Task: estimate the r2SCAN+rVV10 result for BaHgSe2 (Cmc21).
Answer: volume 31.6 Å³ per atom
When BaHgSe2 (Pmc21) is measured, the volume is 30.76 Å³/atom (153 K, diffraction).

Task: estimate the vdW-DF3-opt2 result for Bi2ScGaO6 (R3).
Answer: volume 12.9 Å³ per atom

Task: estimate the r2SCAN result for Y3FeCrN5 (Imm2).
Answer: volume 12.4 Å³ per atom

Task: estimate the HSE06 result for MgHgF4 (Cmmm).
Answer: volume 13.9 Å³ per atom

Q: What does r2SCAN give for Rh2MoO6 (P2)?
A: The volume is 10.5 Å³ per atom.
In experiments on Rh2MoO6 (P42/mnm), the volume is 10.68 Å³/atom (diffraction).

Q: What does r2SCAN give for HgNi2SbTe2 (P63/mmc)?
A: The volume is 24.4 Å³ per atom.

Task: estimate the r2SCAN result for CeNiGe3 (Cmmm).
Answer: volume 18.8 Å³ per atom

Q: What does r2SCAN give for TiNbC2 (P4/mmm)?
A: The volume is 10.7 Å³ per atom.

Task: estimate the r2SCAN result for U3Co2Ga3 (Cmcm).
Answer: volume 19.1 Å³ per atom

Task: estimate the r2SCAN result for AlHTe (R-3).
Answer: volume 25.4 Å³ per atom

Q: What does r2SCAN give for Eu2AlH6Cl (P-3m1)?
A: The volume is 14.3 Å³ per atom.

Q: What does r2SCAN give for BaMgO2 (P3121)?
A: The volume is 17.0 Å³ per atom.

Q: What does r2SCAN give for Gd2Al (Pnma)?
A: The volume is 27.0 Å³ per atom.

Q: What does r2SCAN give for Sr3FeO4Cl (P4/nmm)?
A: The volume is 16.3 Å³ per atom.

Q: What does r2SCAN+rVV10 give for CdCl2-type NiCl2 (R-3m)?
A: The volume is 21.4 Å³ per atom.
In the lab, NiCl2 (R-3m) shows a volume of 20.31 Å³/atom (diffraction).

Q: What does r2SCAN give for GdAlSi (I41md)?
A: The volume is 20.6 Å³ per atom.